Calculated properties

Zr3Co2Cu [P4/mmm] by SevenNet-0 (machine-learned potential) → volume 16.6 Å³ per atom
TiO2(B) [C2/m] by GFN1-xTB (tight binding) → volume 10.6 Å³ per atom; vs experiment: TiO2 (P42/mnm): volume = 10.41 Å³/atom (diffraction)
MgPtNiIn [F-43m] by vdW-DF3-opt2 → density of states within about 0.2 eV of the Fermi energy 0.507 states/eV per atom, average band velocity magnitude at EF 6.794 10⁵ m/s
K2TlAs [Amm2] by WC → volume 35.3 Å³ per atom
NaTaSe3 [Pnma], at 3 GPa by TASK → calculated band gap Eg 0.00 eV
Pd3Se [Cmcm] by DFT (PBEsol) → formation energy per atom -0.17 eV atom⁻¹
Ti3Se4 [P6_3/m] by SCAN+rVV10 → density of states within about 0.4 eV of the Fermi energy 0.537 states/eV per atom
Zr3In [P6_3/mmc], constrained to the Ti3In lattice by DFT (PBEsol) → optical reflectivity at a wavelength of 589 nm 61.00 %, refractive index n (λ = 589 nm) 3.093, imaginary refractive index (589 nm) 3.869, refractive index n (λ = 193 nm) 1.484, imaginary refractive index (193 nm) 1.943
C7H5I2NO2 [P-1] by rVV10 (remark: doubtful) → harmonic mean of the directional hole effective masses 1.995 m_0
Re2VS4Te2 [P3m1] by r2SCAN+D3(BJ) → density of states within about 0.2 eV of the Fermi energy 0.462 states/eV per atom, spin polarization around the Fermi energy -8.97 %, largest local spin magnetic moment μ_spin 1.009 μB
V2O [P-3m1] by r2SCAN meta-GGA → volume 10.4 Å³ per atom
Al3GaN3P [P1] by r2SCAN meta-GGA → formation energy per atom -1.02 eV atom⁻¹